First-principles data

According to r2SCAN+rVV10, W7Re in C2/m, No. 12 has a density of states within about 0.2 eV of the Fermi energy of 0.538 states/eV per atom.

According to r2SCAN meta-GGA, HfSiC2 in R3m, No. 160 (remark: doubtful) has a CBM effective mass of 0.64 mₑ.

At the PET-OMat-S (machine-learned potential) level, Co4InGe in P-6m2 shows a ΔHf of 0.2 eV/atom.

According to r2SCAN+rVV10, a nanosheet of GeSe (germanium(II) selenide) (-1.5% in-plane biaxial strain) has an ionization potential of 4.0 eV.

At the CHGNet 0.3.0 (machine-learned potential) level, CeB3C3 in R3m (+1.5% biaxial strain in the (0001) plane) (remark: doubtful: it relaxed to a cell whose proportions differ from the given one's by over 8%) shows a cell volume per atom of 10 A^3/atom.

According to GGA-PBEsol, ReSb4 in P-1, No. 2 has a density of states within about 0.2 eV of the Fermi energy of 0.359 states/eV per atom.

According to vdW-DF-cx, a sheet of SnCdTe2 (remark: doubtful) has an E_vac − E_CBM of 4.1 eV.

At the DFT-LDA level, 2H-silver indium oxide in P63/mmc, No. 194 ((0001)-plane biaxial strain: -3%) (remark: without LO-TO splitting) shows a maximum zone-center phonon frequency (no LO-TO splitting) of 682 cm^-1. Experiment gives unstrained AgInO2 (3-layer polytype, R-3m) a highest zone-centre phonon of 614 cm⁻¹ (powder, Raman).

According to GGA-PBEsol, Ni3Si in Pm-3m (+1% biaxial strain in the (001) plane) has a cell volume per atom of 10 A^3/atom.

At the r2SCAN meta-GGA level, Ga4As3Sb in Pmm2 shows a cell volume per atom of 24 A^3/atom.

At the DFT-LDA level, Y2Sc4InN7 in Cm, No. 8 (uniaxial [100] strain of -2.25%) shows a CBM effective mass of 0.35 mₑ.

At the revPBE level, ScGeSbTe4 in Cmme (remark: doubtful: it includes the strain energy of another functional's geometry) shows a ΔE vs. I-4m2 order of 15.20 meV/atom.